DFT results

Crystal	Space group	Case	Method	Theoretical band gap E<sub>g</sub> [eV]	measured
CdNiSi<sub>2</sub>Y	I-4m2, no. 119	-	DFT (LDA)	0.00	-
BaNNbO<sub>2</sub>	P4mm, no. 99	-	TPSSh	2.44	BaNNbO2 (alloy, Pm-3m): band gap 1.7 eV
Al<sub>4</sub>AsBi<sub>2</sub>Sb	I-4, no. 82	-	PBE0	1.75	-
Mo3As2P	P-62c	-	DFT (r2SCAN)	0.00	-
Al<sub>4</sub>RhZn	I4<sub>1</sub>/amd, no. 141	-	HISS	0.00	-
ScTi3N4	Pm-3m	on the lattice of ScHf3N4	DFT (r2SCAN)	0.00	-
S<sub>4</sub>SeSn<sub>5</sub>	R-3m, no. 166	on the lattice of Pb5S4Se	N12	0.00	SnS0.8Se0.2 (alloy, orthorhombic, Pnma): smallest direct gap 1.2 eV (film, UV-Vis transmission)
Sn7S2SeTe4	R3m	-	DFT (r2SCAN)	0.22	-
Be<sub>3</sub>MgSeTe<sub>3</sub>	R3m, no. 160	-	r²SCAN+rVV10+SOC	1.57	-
CdCl<sub>2</sub>O<sub>2</sub>Sn<sub>2</sub>	C2/m, no. 12	-	r²SCAN+rVV10	2.40	-
YPt5	F-43m	on the lattice of YAu5	hybrid DFT (HSE06)	0.00	-
Ge<sub>3</sub>Si<sub>2</sub>Sn	P3m1, no. 156	-	hybrid DFT (HSE06)	0.00	-
BaCa<sub>3</sub>SrTe<sub>5</sub>	Cm, no. 8	-	hybrid DFT (HSE06)	2.16	-
CdPd<sub>2</sub>V	Cmmm, no. 65	-	HSEsol	0.00	-
MgSeTe<sub>4</sub>Zn<sub>4</sub>	R3m, no. 160	at 1 GPa	hybrid DFT (HSE06)	1.76	-
AlNbO<sub>4</sub> (aluminum orthoniobate)	F-43m, no. 216	-	DFT (LDA)	4.83	-